crystal, space group, system, experiment, theory, remark, result
Ba2BiTaO6, R-3, "-3% equibiaxial strain in (0001), other strain components zero", -, vdW-DF2, -, hole effective mass mh* harmonically averaged over directions 0.442 m_0; strain energy Es 28.80 meV/atom; mean biaxial stress (tension positive) -9.648 GPa
Li8Cu3Co2O10, Cm, -, -, PBE+U, -, maximum atom-resolved spin moment 1.870 Bohr magnetons
LaPt2Si, R-3m, -, -, SCAN, -, density of states within about 0.2 eV of the Fermi energy 0.428 states/eV per atom; avg. Fermi velocity vF 6.398 10⁵ m/s
antiperovskite Ca3PbO, -, -, volume 22.77 Å³/atom (diffraction), DFT-PBEsol, -, mean atomic volume 22.1 A^3/atom
Li2SnN2, P-3m1, +0.5% [0001] uniaxial strain, -, DFT-PBE, -, mean electronic dielectric constant ε∞ 6.193; long-wavelength index of refraction (isotropic average) 2.489; Δn (ne − no) -0.293
Zn2Sn2P3As, C2, -, -, DFT-PBE, -, hole effective mass mh* harmonically averaged over directions 0.111 m_0
Fe2O3, R-3c, ε_biax = +1.5% in the (10-10) plane, -, DFT-PBEsol, doubtful, spin polarization near EF -95.71 %
Ba2ScGaO4F2, I4/mmm, ε_biax = +0.5% in the (110) plane, -, DFT (LDA), doubtful, hole effective mass mh* harmonically averaged over directions 1.095 m_0
K2AgGaCl6, Fm-3m, -, -, WC, -, calculated band-gap energy 0.61 eV
PbFCl-type ZrOS, -, "-3.6% equibiaxial strain in (110), other strain components zero", -, DFT-r2SCAN, -, hole effective mass mh* harmonically averaged over directions 0.476 m_0; strain energy Es 53.20 meV/atom; mean biaxial stress (tension positive) -18.91 GPa
ordered Hf0.5Zr0.5O2, P-4m2, "uniaxially strained by +3% along [110], zero transverse strain", -, HSE06@PBE, -, calculated Eg (direct) 6.101 eV
HfSi3C4, P3m1, -, -, SevenNet-0 (machine-learned potential), -, compression modulus 206 GPa
rock-salt CdS, Fm-3m, -, CdS (F-43m): volume 24.81 Å³/atom (diffraction), DFT-PBE, -, mean atomic volume 20.6 A^3/atom
MnCoPd3Cu3, Pmm2, -, -, DFT-PBEsol, -, magnetic moment per atom 0.87 Bohr magnetons per atom
Sc2GaAl2N5, R-3m, on the lattice of Sc2InAl2N5, -, DFT (LDA), -, hole effective mass mh* harmonically averaged over directions 0.634 m_0
Ge4ScBi3Te10, Pm, ε_biax = +0.75% in the (001) plane, -, DFT-r2SCAN, -, mean biaxial stress (tension positive) 0.684 GPa
MgCd4ZnTe6, Cm, ε_biax = +0.5% in the (001) plane, -, DFT (LDA), -, me* 0.07 m_0
tetragonal TiRh, -, ε_biax = -3% in the (110) plane, -, revTPSS, -, density of states within about 0.2 eV of the Fermi energy 1.184 states/eV per atom; avg. Fermi velocity vF 3.683 10⁵ m/s; strain energy Es 24.10 meV/atom; mean biaxial stress (tension positive) -8.975 GPa
Al3PAs2, I-4m2, -, -, RPBE, doubtful, me* 0.34 m_0
ordered CdSe0.5Te0.5, Ima2, -, -, PET-MAD-S 1.6+D3(BJ) (machine-learned potential), -, mean atomic volume 31.4 A^3/atom
Pb2CGe, P3m1, -, -, MACE-MPA-0 (machine-learned potential), -, mean atomic volume 25.0 A^3/atom
Cd2Mg2S3Te, Pmmm, -, -, AM05, -, density of states within about 0.2 eV of the Fermi energy 0.082 states/eV per atom
rhombohedral Al4C3, R-3m, +1% uniaxial strain along [0001], -, MACE-MPA-0 (machine-learned potential), -, strain energy Es 0.977 meV/atom; longitudinal stress in uniaxial tension (+) or compression (−) 2.654 GPa
Nb2O5, Pmm2, -, Nb2O5 (phase not stated): density 4.55 g/cm³, DFT-PBEsol, -, lattice parameter a 3.808 Å; unit cell dimension b 7.314 Å; cell parameter along the c axis 6.184 Å; crystallographic density Dx 5.126 g/cm^3; mean nearest-neighbour distance 1.916 Å; minimum first-shell distance around O 1.882 Å